DFT results

## Rb3K3H4F2 (C2, #5)
DFT-HSE06 results
volume: 23.5 Å³/atom

## tetragonal bilayer strontium ruthenate
MACE-MPA-0 (machine-learned potential) results
volume: 13.5 Å³/atom
measured: volume 12.96 Å³/atom (diffraction)

## HfOI2 (R3m, #160), at 1.5 GPa
HSE06+D3 results
volume: 22.8 Å³/atom

## GeP4S7 (P-3m1, #164)
DFT (LDA) results
volume: 17.2 Å³/atom

## Hf3Zr2VN6 (P3m1), +2% biaxial strain in the (0001) plane
HISS results
volume: 11.5 Å³/atom

## double perovskite MoCoBa2O6
DFT-r2SCAN results
volume: 13.1 Å³/atom
measured: volume 13.22 Å³/atom (diffraction)

## intermetallic Sc3Rh2Pt (P4/mmm, #123), -1% biaxial strain in the (001) plane
DFT-HSE06 results
remark: doubtful: the k-mesh, or the interpolation on it, may be too coarse
volume: 16.7 Å³/atom

## thulium indium telluride TmInTe2 (R-3m, #166)
DFT-PBEsol results
volume: 31.0 Å³/atom

## potassium lithium rhodium fluoride K2LiRhF6 (Fm-3m, #225)
DFT (LDA) results
volume: 12.1 Å³/atom

## vanadium gallium carbide V3GaC (Cmcm, #63), at 6 GPa
PET-MAD-S 1.6 (machine-learned potential) results
volume: 11.6 Å³/atom

## Al4CuPtCaSr (P1, #1)
PET-OMAD-S (machine-learned potential) results
volume: 20.3 Å³/atom

## zirconium nickel oxide Zr3NiO (Cmcm, #63), -0.5% uniaxial strain along [100]
DFT-PBEsol results
volume: 15.6 Å³/atom

## monteponite (cadmium oxide), +2% biaxial strain in the (110) plane
DFT-PBEsol results
volume: 13.3 Å³/atom
measured: unstrained CdO (Fm-3m): volume 12.95 Å³/atom (diffraction)

## alpha-P3N5 (C2/c)
DFT-PBEsol results
volume: 12.4 Å³/atom
measured: P3N5 (Imm2): volume 9.25 Å³/atom (diffraction)

## Al6NPAs4 (Pm)
MACE-MPA-0 (machine-learned potential) results
volume: 20.4 Å³/atom

## intermetallic Mg3LaHf2 (P4/mmm, #123)
DFT-HSE06 results
remark: doubtful: it relaxed to a cell whose proportions differ from the given one's by over 8%
volume: 24.3 Å³/atom

## calcium hafnium titanium oxide Ca2HfTiO6 (I4/m, #87), at 3 GPa
PET-MAD-S 1.6+D3(BJ) (machine-learned potential) results
volume: 11.7 Å³/atom

## barium zirconium nitride BaZrN2 (R-3m, #166)
SevenNet-0 (machine-learned potential) results
volume: 16.3 Å³/atom

## BaSi4O9 (P-6c2)
TM results
volume: 12.3 Å³/atom

## intermetallic Li2ThBi2 (P-3m1, #164)
DFT-PBEsol results
volume: 27.6 Å³/atom

## Fe2Te3 (iron(III) telluride) (R-3, #148)
BEEF-vdW results
volume: 21.7 Å³/atom

## YI3 (yttrium iodide) (P63/m, #176)
HISS results
volume: 47.1 Å³/atom
measured: YI3 (R-3): volume 42.23 Å³/atom (293 K, diffraction)

## NbRuFeIn (F-43m)
AM05 results
volume: 14.8 Å³/atom

## NiAl3 (nickel trialuminide) (Pmmm, #47)
PET-OMAD-S (machine-learned potential) results
volume: 13.8 Å³/atom